Calculations on TaVPt6 (Cmmm) ((001) plane strained biaxially by +0.8%) with DFT (PBEsol) (remark: without LO-TO splitting) yield a highest phonon wavenumber at q = 0 (without LO–TO splitting) of 192 cm-1.
With DFT (PBEsol), we obtain for Rb2PbCl6 (P-3m1) (remark: without LO-TO splitting) a highest phonon wavenumber at q = 0 (without LO–TO splitting) of 265 cm-1.
Calculations on Ti2VSi2Ge (Cmmm) with r2SCAN meta-GGA (remark: without LO-TO splitting) yield a highest phonon wavenumber at q = 0 (without LO–TO splitting) of 395 cm-1.
Calculations on Ca2HfZrSbP3 (Pm) (at 1 GPa) with DFT (PBEsol) (remark: without LO-TO splitting) yield a highest phonon wavenumber at q = 0 (without LO–TO splitting) of 325 cm-1.
With DFT (PBEsol), we obtain for orthorhombic NiGe (Pnma) (-2% biaxial strain in the (001) plane) (remark: without LO-TO splitting) a highest phonon wavenumber at q = 0 (without LO–TO splitting) of 292 cm-1.
Calculations on Zn4SSe2Te (P-4m2) with PBEsol+U+SOC (remark: without LO-TO splitting) yield a highest phonon wavenumber at q = 0 (without LO–TO splitting) of 288 cm-1.
With rVV10, we obtain for AlSeCl7 (P1) (remark: without LO-TO splitting) a highest phonon wavenumber at q = 0 (without LO–TO splitting) of 506 cm-1.
Calculations on Lu2HfO5 (Cmcm) with DFT (PBEsol) (remark: without LO-TO splitting) yield a highest phonon wavenumber at q = 0 (without LO–TO splitting) of 721 cm-1.
With DFT (PBEsol), we obtain for Hf2VMo2 (R-3m) (remark: without LO-TO splitting) a highest phonon wavenumber at q = 0 (without LO–TO splitting) of 218 cm-1.
Calculations on La2AsBi (R-3m) with HSE06 hybrid DFT (remark: without LO-TO splitting) yield a highest phonon wavenumber at q = 0 (without LO–TO splitting) of 148 cm-1.
Calculations on Au2ZnGeTe2Se2 (P1) with DFT (PBEsol) (remark: without LO-TO splitting) yield a highest phonon wavenumber at q = 0 (without LO–TO splitting) of 253 cm-1.
Calculations on pyrite-type plumbic oxide with DFT-LDA (remark: without LO-TO splitting) yield a highest phonon wavenumber at q = 0 (without LO–TO splitting) of 562 cm-1. When PbO2 (P42/mnm) is measured, the highest zone-centre phonon is 653 cm⁻¹ (Raman).
With MACE-MPA-0 (machine-learned potential), we obtain for CsMg4Bi3 (P4/mmm) (remark: without LO-TO splitting) a highest phonon wavenumber at q = 0 (without LO–TO splitting) of 222 cm-1.
With SevenNet-l3i5 (machine-learned potential), we obtain for KNa2AuO2 (Pnnm) (remark: without LO-TO splitting) a highest phonon wavenumber at q = 0 (without LO–TO splitting) of 541 cm-1.
Calculations on MnGaGe (P4/nmm) with HSE12s (remark: doubtful; without LO-TO splitting) yield a highest phonon wavenumber at q = 0 (without LO–TO splitting) of 238 cm-1.
Calculations on PbMnBr2I2 (C2/m) (in the unit cell of PbCdBr2I2) with rVV10 (remark: without LO-TO splitting) yield a highest phonon wavenumber at q = 0 (without LO–TO splitting) of 146 cm-1.